First-principles data

Formula	Symmetry	Theory	Cell volume per atom [Å3/atom]	measured
CaCuZnAl	R3m	r2SCAN	20.1	-
orthorhombic Sc6PdCu5	Cmmm	r2SCAN	17.1	-
triclinic C6H18N4O7S2	P-1	r²SCAN+rVV10	8.5	volume 8.77 Å³/atom (diffraction)
hexagonal Pd2InGa	P63/mmc	r2SCAN	17.1	-
rhombohedral FrKI2	R-3m	r²SCAN+rVV10	50.7	-
monoclinic RbAuSe2S	C2/c	r²SCAN+rVV10	28.9	-
monoclinic CoPdPt3	C2/m	r2SCAN	14.6	-
orthorhombic CrFe2Zn	Cmmm	r2SCAN	12.0	-
cubic Ba2MgSn	Fm-3m	r2SCAN	39.0	-
tetragonal TlPb2Br5	I4/mcm	r²SCAN+rVV10	30.7	-
monoclinic Fe3Co2Ir4	C2/m	r2SCAN	12.9	-
trigonal TlBaYBr6	P-31c	r²SCAN+rVV10	38.6	-